First-principles data

Q: What does PBE give for hexagonal PdCo (P-6m2) (-1.5% uniaxial strain along [0001])?
A: The volume is 13 Å³/atom.

Q: What does r²SCAN give for triclinic ordered Si1.5Sn0.25Ge0.25C (P1) (+0.5% biaxial strain in the (001) plane)?
A: The volume is 14 Å³/atom.

Experiment gives unstrained Ca2CuO2Cl2 (I4/mmm) a volume of 15.99 Å³/atom (diffraction).
Q: What does PET-OMAD-S (machine-learned potential) give for tetragonal CCOC (I4/mmm) (-1% biaxial strain in the (001) plane)?
A: The volume is 16 Å³/atom.

Task: estimate the rev-vdW-DF2 result for AlBP2 (Pmm2).
Answer: volume 19 Å³/atom